YbCu2Mo3O12 (P21/m): calculated and measured properties

Volume. Calculations give 13.48 Å³/atom with r2SCAN+U. Experiment gives 13.51 Å³/atom (diffraction).